VCe2Rb2Se6 in C2/m by r²SCAN+rVV10 shifted to the HSE06 gap -> refractive index extrapolated to infinite wavelength 3.48, ε_inf 12.1, n at 589 nm 2.84, Δn (long-wavelength limit) 1.587, Δn(589 nm) 0.385, optical absorption edge at 1 μm⁻¹ (direct transitions only) 0.26 eV
cesium manganese bromide in R-3m by r²SCAN+U+rVV10 shifted to the HSE06 gap -> refractive index extrapolated to infinite wavelength 1.85, ε_inf 3.44, n at 589 nm 1.90, Δn (long-wavelength limit) 0.012, Δn(589 nm) 0.013, Abbe number V_d 30
CdNO4H in P21/c by r²SCAN shifted to the HSE06 gap -> refractive index extrapolated to infinite wavelength 1.72, ε_inf 2.95, n at 589 nm 1.74, Δn (long-wavelength limit) 0.166, Δn(589 nm) 0.175, Abbe number V_d 39
Ba2AgPuO6 in I4/m by r²SCAN shifted to the HSE06 gap -> refractive index extrapolated to infinite wavelength 2.44, ε_inf 5.94, n at 589 nm 2.79, Δn (long-wavelength limit) 0.006, Δn(589 nm) 0.143, optical absorption edge at 1 μm⁻¹ (direct transitions only) 2.22 eV
Zn2Mg2CsP3 in Pmmm by r²SCAN shifted to the HSE06 gap -> refractive index extrapolated to infinite wavelength 2.74, ε_inf 7.48, n at 589 nm 3.11, Δn (long-wavelength limit) 0.050, Δn(589 nm) 0.125, optical absorption edge at 1 μm⁻¹ (direct transitions only) 1.93 eV
KBaTiF6 in C2/c by r²SCAN+U shifted to the HSE06 gap -> refractive index extrapolated to infinite wavelength 1.44, ε_inf 2.09, n at 589 nm 1.45, Δn (long-wavelength limit) 0.015, Δn(589 nm) 0.015, Abbe number V_d 75
zinc telluride in P42/mnm by r²SCAN shifted to the HSE06 gap + SOC -> refractive index extrapolated to infinite wavelength 2.66, ε_inf 7.08, n at 589 nm 2.96, Δn (long-wavelength limit) 0.006, Δn(589 nm) 0.036, optical absorption edge at 1 μm⁻¹ (direct transitions only) 2.22 eV; vs measured: ZnTe (F-43m): electronic permittivity 7.28; ZnTe (cubic, point group -43m, F-43m): refractive index 3.01 (single crystal, at 616 nm)
C20H12Ag2O4 in C2/c by r²SCAN+rVV10 shifted to the HSE06 gap -> refractive index extrapolated to infinite wavelength 1.88, ε_inf 3.54, n at 589 nm 1.95, Δn (long-wavelength limit) 0.342, Δn(589 nm) 0.396, Abbe number V_d 18
Sr2CoSe3O9 in P-1 by r²SCAN+U shifted to the HSE06 gap -> refractive index extrapolated to infinite wavelength 1.82, ε_inf 3.32, n at 589 nm 1.85, Δn (long-wavelength limit) 0.047, Δn(589 nm) 0.050, Abbe number V_d 39
TaTlFr2O4 in Imm2 by r²SCAN+rVV10 shifted to the HSE06 gap -> refractive index extrapolated to infinite wavelength 1.89, ε_inf 3.57, n at 589 nm 1.93, Δn (long-wavelength limit) 0.016, Δn(589 nm) 0.021, Abbe number V_d 30
NaCdAuTe2 in Pccm by r²SCAN shifted to the HSE06 gap + SOC -> refractive index extrapolated to infinite wavelength 2.75, ε_inf 7.54, n at 589 nm 3.14, Δn (long-wavelength limit) 0.364, Δn(589 nm) 0.553, optical absorption edge at 1 μm⁻¹ (direct transitions only) 2.36 eV
Bi3Mg3La in R-3 by r²SCAN shifted to the HSE06 gap + SOC -> refractive index extrapolated to infinite wavelength 3.79, ε_inf 14.4, n at 589 nm 4.26, Δn (long-wavelength limit) 0.250, Δn(589 nm) 0.229, optical absorption edge at 1 μm⁻¹ (direct transitions only) 0.92 eV
C13H9ClN2O4 in P-1 by r²SCAN+rVV10 shifted to the HSE06 gap -> refractive index extrapolated to infinite wavelength 1.82, ε_inf 3.30, n at 589 nm 1.87, Δn (long-wavelength limit) 0.509, Δn(589 nm) 0.563, Abbe number V_d 20
InI2Br in P1 by r²SCAN+rVV10 shifted to the HSE06 gap -> refractive index extrapolated to infinite wavelength 2.21, ε_inf 4.89, n at 589 nm 2.36, Δn (long-wavelength limit) 0.060, Δn(589 nm) 0.074, optical absorption edge at 1 μm⁻¹ (direct transitions only) 2.86 eV
GaSrH4I in C2/m by r²SCAN shifted to the HSE06 gap -> refractive index extrapolated to infinite wavelength 1.90, ε_inf 3.60, n at 589 nm 1.95, Δn (long-wavelength limit) 0.012, Δn(589 nm) 0.010, Abbe number V_d 24
IrRbS2 in R-3m by r²SCAN shifted to the HSE06 gap -> refractive index extrapolated to infinite wavelength 2.72, ε_inf 7.42, n at 589 nm 2.99, Δn (long-wavelength limit) 0.511, Δn(589 nm) 0.678, optical absorption edge at 1 μm⁻¹ (direct transitions only) 2.51 eV